KCO3 (P21/c): calculated and measured properties

### Volume
| source | value | notes |
|---|---|---|
| r²SCAN | 15.78 Å³/atom | calculated |
| measured | 14.96 Å³/atom | diffraction |